DFT results

Hf₂TaGe₂ [P4/mbm] by r2SCAN => volume 17.9 Å³/atom
Na₂Ag₂Zn₁₅ [R-3m] by r2SCAN => volume 15.9 Å³/atom
ZnRhB4C16N16 [C2/m] by r²SCAN+rVV10 => formation energy 0.25 eV/atom
ilmenite-type magnesium metagermanate, neutral oxygen-site vacancy (V_O) by HSE06 => change of the net moment by a vacancy 0.00 μB
Mn₂Ni(013) surface [Pnma] by r2SCAN => work function 4.46 eV
Y₂MgCo₂ [Immm] by r2SCAN => bulk modulus 64 GPa
NaCu₁₁(PO₄)₄ [Cm], spin-paired calculation by r²SCANh => volume 11.7 Å³/atom
SrNi₂Cd [Pmma] by r2SCAN => density 6.71 g/cm³, energy above competing phases 60 meV/atom, cohesive energy 3.15 eV/atom, states at Fermi level 0.66 per eV per atom
Ca₇MgTi₈O₂₄ [I-4m2] by HSE06 => volume 11.0 Å³/atom
ErCu₂In [Fm-3m] by r2SCAN => volume 17.5 Å³/atom; vs experimental value: volume = 17.58 Å³/atom (diffraction)
Nb₁₂Ga₃Sb [Pmmm] by r2SCAN => density 8.55 g/cm³, energy above competing phases 44 meV/atom, cohesive energy 5.75 eV/atom, states at Fermi level 1.30 per eV per atom
Y₂InGe₂ [Cmmm] by r2SCAN => net magnetic moment 0.00 μB/atom
NaGe₃SbTe₅ [R3m] by r²SCAN+rVV10 => formation energy -0.23 eV/atom
Ca₄Ni₃(CN)₂C [C2/m] by LDA => volume 13.9 Å³/atom
Rb2Cr2O7 [C2/c] by r2SCAN => volume 17.8 Å³/atom; vs experimental value: volume = 17.69 Å³/atom (diffraction)
Sr₂Pd₃Sb₃ [Immm] by r²SCAN+rVV10 => elongation of the equilibrium shape 1.12, flatness of the equilibrium shape 1.05, mean surface energy of the equilibrium shape 0.899 J/m², formation energy of a 5 nm particle -0.711 eV per atom, sphericity of the equilibrium shape 0.94
pyroxene SrCoGe₂O₆ by r2SCAN => net magnetic moment 0.00 μB/atom
Zn4Cr3Mo(P2O7)4 [P1] by r²SCAN+U => density 4.05 g/cm³, energy above competing phases 46 meV/atom
La₃Ga₄Ge₄ [P2/m] by r²SCAN+rVV10 => net magnetic moment 0.00 μB/atom
Bi2OS2 [C2/m] by r²SCAN+D4 => shear modulus 16 GPa, Young's modulus 42 GPa
6H-perovskite Ba₃CaRu₂O₉, neutral oxygen-site vacancy (V_O) by r2SCAN => energy of a vacancy of the most electronegative element 3.54 eV, change of the net moment by a vacancy 0.00 μB
La₃Pd₇Ge₄(123) surface [Immm] by r2SCAN (remark: on (123), next to La and Pd) => energy of H2S's fragments side by side in r2SCAN -1.71 eV
Ca₂Sb [I4/mmm] by r²SCAN+rVV10 => theoretical band gap 0.09 eV
Cu₂SiTe₂Se(010) surface [Imm2], slab: large by RPBE (remark: relaxed again to a volume 8% larger than its try's) => adsorption energy of OOH by RPBE 3.884 eV
Pd₄CdSi₂(101) surface [P4₂/mnm] by r2SCAN => surface energy 1.27 J/m2
K₂NaFeO₃(11-1) surface [C2/m] by r2SCAN => surface energy 0.44 J/m2
Cs4AuCl3 [P4/mmm] by r²SCAN+rVV10 => volume 34.8 Å³/atom
Si2BP [Pna21] by r2SCAN => formation energy -0.20 eV/atom
P4O3S6 [P21/m] by DD-r²SCANH => theoretical band gap 5.19 eV
TiPt₁₂In₃ [P4/mmm] by r2SCAN => bulk modulus 227 GPa
γ-trititanium pentoxide by r²SCAN+U => volume 10.9 Å³/atom; vs experimental value: volume = 10.68 Å³/atom (300 K, diffraction)
ordered BaZr₀.₇₅Ti₀.₂₅O₃(110) surface [I4mm] by r2SCAN => surface energy 1.51 J/m2